crystal	space group	system	theory	remark	result	observed
ordered GaSb$_{0.25}$As$_{0.75}$	Cmc2$_{1}$, #36	-	HSE	-	relative energy E$_{rel}$ (reference: P63mc ordering) 2.943 meV atom⁻¹	-
Pd2NiSn	P4/mmm	-	GGA-PBEsol	-	density ρ 11.03 g/cc; average nearest-neighbor distance 2.747 angstrom; unit-cell parameter a 3.891 angstrom; lattice parameter c 3.879 angstrom; average distance from the Ni site to its 12 nearest neighbors 2.749 angstrom	-
Ir$_{2}$Pd$_{2}$CoNi$_{3}$Si$_{4}$	Fmm2, #42	shear strain of +1.5% between the [010] and [100] directions	GGA-PBEsol	-	average DOS within approximately ±0.4 eV of the Fermi level 0.534 states/eV per atom; total energy per atom referenced to zero strain 0.986 meV atom⁻¹; shear stress 1.725 GPa	-
CsPbBr3	Cmcm	-2% uniaxial strain along [100]	N12	-	volume 39.1 A^3/atom	unstrained CsPbBr3 (Pnma): volume = 39.83 Å³/atom (diffraction)
Co$_{2}$NiPd	P2$_{1}$/m, #11	-	EAM (force field)	-	bulk modulus K 165 GPa	-
Co3Ni4	R3	+4.5% shear strain between [1-100] and [0001]	WC	-	average DOS within approximately ±0.2 eV of the Fermi level 1.120 states/eV per atom; DOS spin polarization near E$_{F}$ -71.69 %; maximum local spin moment 1.647 μ_B	-
In5PAs4	I4/mmm	-	GFN1-xTB (tight binding)	-	lowest q = 0 optical phonon frequency ν$_{opt}$ (minus sign if imaginary) -41.54 cm^-1	-
double perovskite Ba$_{2}$ScNbO$_{6}$	Fm-3m, #225	-	r²SCAN	doubtful: it includes the strain energy of another functional's geometry	E$_{f}$ -3.42 eV per atom	-
Lu6TaO12	R-3	-3% biaxial strain in the (0001) plane	optPBE-vdW	-	average DOS within approximately ±0.4 eV of the Fermi level 0.440 states/eV per atom	-
Mg$_{5}$Zr$_{4}$	I4/mmm, #139	-	TASK	-	average DOS within approximately ±0.2 eV of the Fermi level 0.505 states/eV per atom	-
KBa$_{2}$O$_{6}$I	Fm-3m, #225	-	GGA-PBEsol	-	electron effective mass 0.51 mₑ	-
Ag$_{2}$CaGe	Fm-3m, #225	-	SCAN	-	average DOS within approximately ±0.2 eV of the Fermi level 0.214 states/eV per atom; avg. Fermi velocity v$_{F}$ 8.843 10⁵ m/s	-
RuCuPtAl	F-43m, #216	-	r2SCAN+SOC	doubtful	magnetization M 0.28 μB per atom	-
CaTeF6	C2/m	-	PET-MAD-S 1.6 (machine-learned potential)	-	volume 18.8 A^3/atom	-
Nb$_{4}$Co$_{3}$Ni$_{3}$Ti$_{2}$	Pm, #6	-	GGA-PBEsol	-	E$_{f}$ -0.27 eV per atom	-
KAs4N3O6	P6/mmm	-	DD-r2SCANH	-	calculated electronic band gap 5.47 eV	-